In experiments on BaSiN2 (Cmce), the optical gap is 4.1 eV (roughly, at an unstated temperature). According to GW (G0W0 from r2SCAN), BaSiN2 in Cmce has a calculated E_g of 4.61 eV.

At the hybrid DFT (HSE06) level, LuCuOS in P4/nmm shows a calculated E_g of 2.53 eV.

At the hybrid DFT (HSE06) level, Cu2CdSiTe2S2 in Fmm2 shows a calculated E_g of 1.17 eV.

At the hybrid DFT (HSE06) level, La3CmO7 in Cmcm shows a calculated E_g of 1.16 eV.

According to DFT (r2SCAN), Zr2Co3Pt in R-3m has a calculated E_g of 0.00 eV.

According to DFT (r2SCAN), Ba2PtCmO6 in Fm-3m has a calculated E_g of 0.00 eV.

At the hybrid DFT (HSE06) level, UAm6O12 in R-3 shows a calculated E_g of 0.00 eV.

According to DFT (r2SCAN), MoPd9Au2 in P4/mmm has a calculated E_g of 0.00 eV.

According to r2SCAN+rVV10, Cs3TeO4F in P-43m has a calculated E_g of 3.78 eV.

According to DFT (r2SCAN), Sc5Bi2As in Pnma has a calculated E_g of 0.00 eV.

At the r2SCAN+rVV10 level, C16H17NO2S in P21 shows a calculated E_g of 4.04 eV.

At the hybrid DFT (HSE06) level, RbBiCl14 in P1 shows a calculated E_g of 3.72 eV.

At the hybrid DFT (HSE06) level, NaTbSeS in R3m (remark: 4f levels left out) shows a calculated E_g of 2.80 eV.

At the hybrid DFT (HSE06) level, SrZnAsI in R-3m shows a calculated E_g of 1.22 eV.

According to hybrid DFT (HSE06), K3PbMg2Cl9 in P-3m1 has a calculated E_g of 5.17 eV.

At the hybrid DFT (HSE06) level, Na3I2Br in I4/mmm shows a calculated E_g of 4.82 eV.

At the r2SCAN+rVV10 level, Fr2NaInSb2 in Ibam shows a calculated E_g of 1.00 eV.

At the hybrid DFT (HSE06) level, MgHfCl6 in P-31c shows a calculated E_g of 5.42 eV.

At the r2SCAN+rVV10 level, Ba2Se3S in P1 shows a calculated E_g of 1.11 eV.

According to hybrid DFT (HSE06), TlNiF6 in P-1 has a calculated E_g of 2.78 eV.

At the hybrid DFT (HSE06) level, Tl2PbCeS4 in P2/m shows a calculated E_g of 0.86 eV.

At the hybrid DFT (HSE06) level, Cs3PbCd2F9 in P-3m1 shows a calculated E_g of 4.85 eV.

According to hybrid DFT (HSE06), CuS2O7 in P-1 has a calculated E_g of 4.26 eV.

According to hybrid DFT (HSE06), SnVBr4 in P2/m has a calculated E_g of 2.69 eV.